{"formula": "BaIrO3", "sg": "Pm-3m", "xc": "revPBE", "lattice constant a [Å]": 4.087, "experimental value": "a = 4.101 Å (diffraction)"}
{"formula": "ReB4", "sg": "P6_3/mmc, hexagonal", "xc": "vdW-DF2", "lattice constant a [Å]": 2.979, "cell length c [Å]": 10.923, "experimental value": "a = 2.93, c = 10.815 Å (hexagonal, puckered boron layers linked by B2 dumbbells, 300 K, synchrotron powder XRD)"}
{"formula": "matlockite-type PbBrF", "xc": "AM05", "lattice constant a [Å]": 4.134, "cell length c [Å]": 7.889, "experimental value": "a = 4.18, c = 7.59 Å"}
{"formula": "demicheleite-(Cl) (BiSCl)", "sg": "Pnma", "xc": "revPBE+D3", "lattice constant a [Å]": 7.756, "unit-cell parameter b [Å]": 3.986, "cell length c [Å]": 9.549, "experimental value": "a = 7.7, b = 4, c = 9.87 Å (diffraction, on the paper's own axes)"}
{"formula": "DyCuGe", "sg": "P6_3mc, hexagonal", "xc": "LAK", "lattice constant a [Å]": 4.281, "cell length c [Å]": 7.340, "experimental value": "a = 4.231, c = 7.179 Å (polycrystal, 300 K, powder XRD)"}
{"formula": "CdCl2", "sg": "R-3m, rhombohedral", "xc": "r²SCAN", "lattice constant a [Å]": 3.860, "cell length c [Å]": 18.235, "experimental value": "a = 3.85, c = 17.46 Å (CdCl2 type)"}
{"formula": "chalcopyrite AgGaS2", "xc": "revPBE+D3", "lattice constant a [Å]": 5.725, "cell length c [Å]": 10.252, "experimental value": "a = 5.763, c = 10.313 Å (chalcopyrite, single crystal, 298 K, single-crystal x-ray diffraction)"}
{"formula": "marcasite FeTe2", "sg": "Pnnm", "xc": "B3LYP", "lattice constant a [Å]": 5.351, "unit-cell parameter b [Å]": 6.423, "cell length c [Å]": 3.991, "experimental value": "a = 5.26 Å (ε, oP6, on the paper's own axes)"}
{"formula": "LuCd4O(BO3)3", "sg": "Cm, monoclinic", "xc": "rev-vdW-DF2", "lattice constant a [Å]": 7.946, "unit-cell parameter b [Å]": 15.785, "cell length c [Å]": 3.454, "angle β between lattice vectors a and c [degrees]": 99.52}
{"formula": "GdC2", "sg": "I4/mmm, tetragonal", "xc": "optB86b-vdW", "lattice constant a [Å]": 3.703, "cell length c [Å]": 6.255, "experimental value": "a = 3.718, c = 6.275 Å (diffraction)"}
{"formula": "Tl3AsSe3", "sg": "R3m", "xc": "rev-vdW-DF2", "lattice constant a [Å]": 9.971, "cell length c [Å]": 7.139, "experimental value": "a = 9.8, c = 7.08 Å"}
{"formula": "Ca3ZrSi2O9", "sg": "P2_1/c, monoclinic", "xc": "r²SCAN0", "lattice constant a [Å]": 7.345, "unit-cell parameter b [Å]": 10.134, "cell length c [Å]": 10.391, "angle β between lattice vectors a and c [degrees]": 91.11}
{"formula": "MgTa2O6", "sg": "P42/mnm", "xc": "r²SCAN", "lattice constant a [Å]": 4.724, "cell length c [Å]": 9.191, "experimental value": "a = 4.713, c = 9.187 Å (trirutile)"}
{"formula": "L21 Pd2HfGa", "xc": "rev-vdW-DF2", "lattice constant a [Å]": 6.386}
{"formula": "BaLa2In2Se7", "sg": "Pbam, orthorhombic", "xc": "HSE06+D3", "lattice constant a [Å]": 11.926, "unit-cell parameter b [Å]": 12.741, "cell length c [Å]": 4.152}
{"formula": "RbBa2P5O15", "sg": "Pc, monoclinic", "xc": "r²SCAN", "lattice constant a [Å]": 8.735, "unit-cell parameter b [Å]": 7.351, "cell length c [Å]": 13.969, "angle β between lattice vectors a and c [degrees]": 128.47}
{"formula": "Tl2Te", "sg": "C2/c, monoclinic", "xc": "HSE06+D3", "lattice constant a [Å]": 15.430, "unit-cell parameter b [Å]": 8.831, "cell length c [Å]": 30.713, "angle β between lattice vectors a and c [degrees]": 100.66}
{"formula": "BiMg2VO6", "sg": "Pnma", "xc": "PBE+D3", "lattice constant a [Å]": 12.210, "unit-cell parameter b [Å]": 5.472, "cell length c [Å]": 7.936}
{"formula": "EuIr2Si2", "sg": "I4/mmm", "xc": "optB88-vdW", "lattice constant a [Å]": 4.128, "cell length c [Å]": 10.173, "experimental value": "a = 4.084, c = 10.111 Å (300 K, synchrotron powder diffraction)"}
{"formula": "Ti2CS", "sg": "P6_3/mmc, hexagonal", "xc": "r²SCAN+D4", "lattice constant a [Å]": 3.194, "cell length c [Å]": 11.194, "experimental value": "a = 3.2, c = 11.2 Å (hexagonal)"}
{"formula": "MgNb2O6", "sg": "Pbcn, orthorhombic", "xc": "PBE0", "lattice constant a [Å]": 14.198, "unit-cell parameter b [Å]": 5.708, "cell length c [Å]": 5.018, "experimental value": "a = 14.188, b = 5.7, c = 5.033 Å (diffraction, on the paper's own axes)"}
{"formula": "Heusler Ru2MnSi", "xc": "AM05", "lattice constant a [Å]": 5.836, "experimental value": "a = 5.887 Å (L21, 298 K)"}
{"formula": "1T-TiSe2", "sg": "P-3m1", "xc": "vdW-DF-cx", "lattice constant a [Å]": 3.491, "cell length c [Å]": 5.940, "experimental value": "a = 3.53 Å (hexagonal)"}
{"formula": "D88 Ti5Si3", "xc": "BLYP", "lattice constant a [Å]": 7.550, "cell length c [Å]": 5.210, "experimental value": "a = 7.465, c = 5.162 Å (Mn5Si3 type (D8_8), exact alloy composition not known)"}
{"formula": "PrB6", "sg": "Pm-3m, cubic", "xc": "RPBE", "lattice constant a [Å]": 4.173, "experimental value": "a = 4.133 Å (CaB6 type, single crystal, X-ray diffraction)"}
{"formula": "C15 YRh2", "xc": "r²SCAN", "lattice constant a [Å]": 7.499, "experimental value": "a = 7.459 Å (C15 Cu2Mg type)"}
{"formula": "α-GeTe", "xc": "revTPSS", "lattice constant a [Å]": 4.177, "cell length c [Å]": 10.654, "experimental value": "a = 4.156, c = 10.663 Å (rhombohedral)"}
{"formula": "zircon-type YAsO4", "sg": "I4_1/amd, tetragonal", "xc": "rVV10", "lattice constant a [Å]": 7.119, "cell length c [Å]": 6.389, "experimental value": "a = 7.039, c = 6.272 Å (chernovite, single crystal)"}
{"formula": "FeAl", "sg": "Pm-3m, cubic", "xc": "BLYP", "lattice constant a [Å]": 2.899, "experimental value": "a = 2.895 Å (cubic, cP2)"}
{"formula": "BaFe2Se3", "sg": "Pnma, orthorhombic", "xc": "BEEF-vdW", "lattice constant a [Å]": 12.289, "unit-cell parameter b [Å]": 5.437, "cell length c [Å]": 9.370, "experimental value": "a = 11.883, b = 5.414, c = 9.141 Å (5 K, diffraction, on the paper's own axes)"}
{"formula": "α-Y", "xc": "HSEsol", "lattice constant a [Å]": 3.612, "cell length c [Å]": 5.814, "experimental value": "a = 3.647, c = 5.731 Å (α, hcp)"}
{"formula": "K3Mo10O30", "sg": "C2/m, monoclinic", "xc": "r²SCAN+rVV10", "lattice constant a [Å]": 18.109, "unit-cell parameter b [Å]": 7.521, "cell length c [Å]": 9.824, "angle β between lattice vectors a and c [degrees]": 117.61}